Within HSE06, Y4SeTe5 [C2/m] (-1.2% biaxial strain in the (010) plane) is found to have an energy relative to the unstrained cell of 2.230 meV/atom and a mean in-plane stress, positive in tension of -0.890 GPa.
C₁₈H₁₀Cl₂N₂O₄ [P2₁/c] (under 2 GPa) was studied in vdW-DF-cx (remark: doubtful: a label or description may not fit the structure that was computed), where its theoretical band gap equals 0.00 eV.
Al₄Ga₂P₃As₃ [Pm] was studied in HSE06@PBE, where its theoretical band gap equals 1.96 eV.
intermetallic V₅CrFe₄ [P4/mmm] was studied in rVV10, where its density of states within about 0.2 eV of the Fermi level equals 1.114 states/eV per atom and its largest spin moment on one atom equals 1.026 μB.
Sc2CdS4 [Fd-3m] was studied in LDA (remark: doubtful: it includes the strain energy of another functional's geometry), where its formation energy equals -1.68 eV/atom.
Within PBEsol, Ga₄HgAs₄S [R3m] (biaxially strained by -2.4% in the (101̄0) plane) is found to have a volume of 22.4 Å³/atom.
intermetallic VMoFe [P4/nmm] was studied in MACE-MPA-0 (machine-learned potential), where its bulk modulus equals 263 GPa.
hafnium niobium fluoride (HfNbF₆) [Fm3̄m] was studied in r2SCAN (remark: doubtful: a missing or small moment may come from starting with too little spin, or none), where its volume equals 17.7 Å³/atom.
FePd2Ga [P4/mmm] was studied in MS-PBEl, where its net magnetic moment equals 0.81 μB/atom.
platinum zinc antimonide (Pt₆ZnSb) [P4/mmm] (biaxially strained by +2.4% in the (001) plane) was studied in r2SCAN, where its lattice constant a equals 4.063 Å, its lattice constant c equals 7.713 Å, its density equals 17.70 g/cm³, its mean distance to the nearest neighbour equals 2.777 Å, its shortest distance from Zn to its first shell of neighbours equals 2.753 Å and its longest distance from Zn to its first shell of neighbours equals 2.873 Å.
bismuth vanadium chloride (BiVCl₆) [R3̄] was studied in TASK, where its theoretical band gap equals 0.51 eV.
Within HSE06, Sb₂O₂Se [Immm] (under 0.5 GPa) (remark: doubtful) is found to have a theoretical smallest direct gap of 0.860 eV.
MnGa2Al6 [P-62m] (+1% uniaxial strain along [0001]) was studied in r2SCAN+rVV10, where its density of states within about 0.2 eV of the Fermi level equals 0.315 states/eV per atom, its energy relative to the unstrained cell equals 0.621 meV/atom and its uniaxial stress, positive in tension equals 1.178 GPa.
vanadium oxide (VO₂) [Fmm2] (cell parameters taken from TaO₂) was studied in LDA+U, where its net magnetic moment equals 0.34 μB/atom.
titanium nickel germanide (TiNiGe) [P6̄2m] (biaxially strained by +0.8% in the (101̄0) plane) was studied in revTPSS, where its density of states within about 0.2 eV of the Fermi level equals 0.665 states/eV per atom.
Within LDA, hafnium titanium chromium nitride (HfTi₂Cr₂N₅) [R3m] is found to have a net magnetic moment of 0.43 μB/atom.
Within LDA, HfCl4 [P2/c] (-2% biaxial strain in the (001) plane) is found to have a mean electron effective mass of 2.37 m_e.
intermetallic La₂Ag₃AlSn₄ [P4̄m2] was studied in HSE06, where its density of states within about 0.2 eV of the Fermi level equals 0.179 states/eV per atom.
Within PBEsol, intermetallic Al₄W₅ [P3̄m1] is found to have a volume of 15.2 Å³/atom.
Ga₄Zn₂Rh₈MgLi [I4/mmm] was studied in PBEsol, where its density of states within about 0.4 eV of the Fermi level equals 0.436 states/eV per atom.
Within AM05, Mn2Mo3Pt2Ni3 [P4/mmm] is found to have a net magnetic moment of 0.75 μB/atom.
Within r2SCAN, scandium zinc aluminum oxide (ScZn₃AlO₆) [R3m] (under 3 GPa) is found to have a volume of 11.0 Å³/atom.
MgGeN₂ [Cm] was studied in DD-r2SCANH, where its theoretical smallest direct gap equals 3.335 eV. As measured, MgGeN2 (Pna21) has a band gap of 4.28 eV (film, optical transmittance).
Mo₂WS₂Se₄ [Cm] (biaxially strained by -3.6% in the (001) plane) was studied in GFN1-xTB (tight binding), where its volume equals 17.8 Å³/atom.
Within PBEsol, Na2VS2F [C2/m] (at 8 GPa) is found to have a net magnetic moment of 0.00 μB/atom.
intermetallic Ca₂CoPdZn [Imm2] (cell parameters taken from Ca₂IrPdZn) was studied in PBEsol+DMFT, where its largest lasting moment of a d shell in the paramagnet equals 0.518 μB, its largest instantaneous moment of a d shell equals 1.340 μB and its mass enhancement of the quasiparticles equals 1.676.
Pb2Ca2Sb2Se [I4/mmm] was studied in r2SCAN, where its formation energy equals -0.67 eV/atom.
Cr6N [P-31m] was studied in PBEsol, where its lattice constant a equals 4.485 Å, its lattice constant c equals 4.229 Å, its density equals 7.348 g/cm³ and its mean distance to the nearest neighbour equals 1.893 Å.
platinum silver nickel silicide (Pt₂AgNiSi₄) [Pm] (biaxially strained by -1.5% in the (001) plane) was studied in SCAN, where its density of states within about 0.2 eV of the Fermi level equals 0.306 states/eV per atom.
Within HSEsol, manganese lead germanide (Mn₁₆PbGe) [C2/m] is found to have a theoretical band gap of 0.00 eV.
Within optPBE-vdW, Mg₂Ca₆CN [P4/mmm] (under 2 GPa) is found to have a volume of 25.1 Å³/atom.
sodium oxide (Na₂O) [Pnma] was studied in AM05 (remark: doubtful: it includes the strain energy of another functional's geometry), where its formation energy equals -1.17 eV/atom. Experiment gives Na2O (C1 (antifluorite), Fm-3m) a formation enthalpy of -1.444 eV/atom (298 K).